DFT results

cubic iron germanide, (201)-oriented surface; r2SCAN meta-GGA; work function: 4.68 eV
Ba4CuInBi4 (I222); r2SCAN meta-GGA; volume: 39.0 Å³/atom
bismuth niobate (BiNbO4) (Cc); r2SCAN meta-GGA; bulk modulus: 37 GPa
LuScMn2Si2 (P21/c); r2SCAN meta-GGA; density: 6.21 g/cm³; energy above competing phases: 4 meV/atom; cohesive energy: 4.69 eV/atom; states at Fermi level: 0.66 per eV per atom
Pt4Au5P (P-42m); r2SCAN meta-GGA; volume: 16.7 Å³/atom
strontium telluride (SrTe) (P63/mmc); a learned potential, on a structure that the potential relaxed and DFT didn't; volume by a learned potential, on a structure that it relaxed and DFT didn't: 36.76 Å³ per atom; formation energy by a learned potential, on a structure that it relaxed and DFT didn't: -1.958 eV per atom; energy above rivals by a learned potential, on a structure that it relaxed and DFT didn't: 63 meV per atom
Bi2CoTe5 (P-1); r2SCAN+rVV10; formation energy: -0.19 eV/atom
Ga2HfO5 (Pbam); r2SCAN meta-GGA; density: 7.97 g/cm³; energy above competing phases: 139 meV/atom; cohesive energy: 5.87 eV/atom
CdGa2SnSb4 (I-4); r2SCAN+rVV10; volume: 31.3 Å³/atom
Fe2MoO6 (Cmc21); r2SCAN+U; gain of the lowest order found, collinear or not, over the try's own: 11.1 meV per magnetic atom; gain of a non-collinear order with the crystal held: 9.0 meV per magnetic atom; angle between the nearest spins that lie on no one line: 103 °; gain of a non-collinear order over the lowest collinear one: 11.1 meV per magnetic atom; gain of a non-coplanar order over the lowest flat or collinear one: 0.0 meV per magnetic atom; lead of the lowest order, collinear or not, over parallel spins: 189 meV per magnetic atom
Ti5CrIn2 (I4/mcm), (211)-oriented surface; r2SCAN meta-GGA; work function: 3.80 eV
HfCrSn2 (Cmmm); r2SCAN meta-GGA; density: 9.49 g/cm³; energy above competing phases: 142 meV/atom; cohesive energy: 4.15 eV/atom; states at Fermi level: 0.39 per eV per atom
Zn2InAsN4 (I-4); r2SCAN meta-GGA; density: 6.31 g/cm³; energy above competing phases: 21 meV/atom; cohesive energy: 3.51 eV/atom
Cr3ZnN (P-4m2), (100)-oriented surface; r2SCAN meta-GGA; surface energy: 1.59 J/m2
YNiO(BO3) (P21/c); r2SCAN+U; calculated band gap: 3.15 eV
Mn3Ni24Ge5 (R-3m); r2SCAN meta-GGA; density: 9.06 g/cm³; energy above competing phases: 11 meV/atom; cohesive energy: 4.62 eV/atom; states at Fermi level: 0.56 per eV per atom
GaTi4SbO12 (Fdd2); r2SCANh; formation energy: -2.84 eV/atom
Ba3Sr2Pb2Te4 (R-3m); HSE06 with spin-orbit coupling; excess of the least direct gap over the band gap by HSE06 with spin-orbit coupling: 0.08 eV; narrowing of HSE06's band gap by spin-orbit coupling: -0.26 eV; band gap by HSE06 without spin-orbit coupling: 0.00 eV
FeO (P21/c); r2SCAN+U; largest atomic moment: 3.30 μB; magnetisation: 0.00 T; lead of parallel spins over the best other order: -82 meV per magnetic atom [observed: FeO (Fm-3m): ordered moment 4.03 μB (for Fe, for the composition Fe₀.₉₉O, at 8 K, by neutron diffraction, on a powder)]
Nb2PdSn2 (Pbcm); r2SCAN meta-GGA; magnetic moment: 0.00 μB/atom
Mg2NiRh5Si2 (P4/mbm); DFT (PBEsol); largest atomic moment: 0.72 μB; magnetisation: 0.10 T; size of the spin polarisation at Fermi level: 50 %; lead of parallel spins over the best other order: 10 meV per magnetic atom
Ba2AlIO6 (Fm-3m); HSE06 hybrid DFT; calculated band gap: 2.59 eV
Ti3MnN (Pm-3m), double counting: fixed, bands: r2scan, kelvin: 600; r2SCAN+DMFT at 600 K with a fixed double counting, paramagnetic; paramagnet's gap by DMFT: 0.0 eV; paramagnet's largest lasting local moment along one axis by DMFT: 2.23 μB; largest instantaneous local moment along one axis by DMFT: 2.89 μB
BaCo2SnN2 (P-1); r2SCAN meta-GGA; formation energy: -0.25 eV/atom